triclinic Al2Mg2Ba2Li2GeSiN8 (P1); an estimate of Ce³⁺'s light (PBEsol ΔSCF and a learned potential's force constants, scaled to measurement); estimated E_em (Ce³⁺, 5d→4f): 2.17 eV
monoclinic CuAgSiSe3 (Cc); r2SCAN+rVV10; calculated bandgap energy: 0.65 eV
tetragonal Ba5Li10Ge4SiO20 (I-4); r²SCAN; elastic shear modulus: 35 GPa; E-modulus: 91 GPa
cubic NbCuBa2O6 (Fm-3m), V_O^× defect; r²SCAN; M_tot(with vacancy) − M_tot(pristine): 0.91 μ_B
monoclinic Re2MoCa2O12 (C2/c); r²SCAN; D_calc: 5.06 g/cm^3; signed distance to the hull of all other phases (positive above): 25 meV atom⁻¹; cohesive energy E_c: 5.82 eV atom⁻¹
trigonal ZnLiNaTe2 (P3m1); r²SCAN; elastic shear modulus: 15 GPa; E-modulus: 39 GPa
orthorhombic ordered Ge0.25Si0.75 (Pmma); r2SCAN+rVV10; magnetic moment per atom: 0.00 Bohr magnetons per atom
orthorhombic AgLi2KP2O7 (001) surface (C2221); r2SCAN+rVV10 (remark: a learned potential puts a cut that couldn't be used 0.06 J/m² lower); VBM depth below vacuum (semi-local functional): 5.72 eV; electron affinity χ from a semilocal functional: 2.04 eV
orthorhombic NbCa4Li10NaSi4S20 (I222); HSE06; calculated band-gap energy (incl. SOC): 2.56 eV
WPt3 (C2/m); the RPA on formation and cohesion (on r2SCAN's orbitals); RPA formation energy: -0.33 eV atom⁻¹; cohesive energy in the random-phase approximation: 6.62 eV atom⁻¹
tetragonal Co7Er3CaSi7 (P4/nmm); r²SCAN (remark: 4f moments left out); magnetic moment per atom: 0.00 Bohr magnetons per atom
rhombohedral DyKSe2 (R-3m); HSE06; D_calc: 5.13 g/cm^3; signed distance to the hull of all other phases (positive above): -181 meV atom⁻¹
orthorhombic Al3LaC3 (100) surface (Pnma); r²SCAN; surface formation energy: 1.47 J/m2
orthorhombic Na3SbO (Cmc21), H_i defect; r2SCAN+rVV10, against HSE06's band edges; donor ionization energy: 0.83 eV; acceptor ionization energy: 0.59 eV; depth of the deepest CTL from the closest band edge: 0.59 eV; formation energy of interstitial H⁺ with the Fermi level at the valence band maximum: 0.83 eV
MoPt2-type Pt2W; PBEsol; elastic shear modulus: 158 GPa; E-modulus: 407 GPa
tetragonal YVO4 (yttrium orthovanadate) (I41/amd); r²SCAN; formation energy from the elements: -3.29 eV atom⁻¹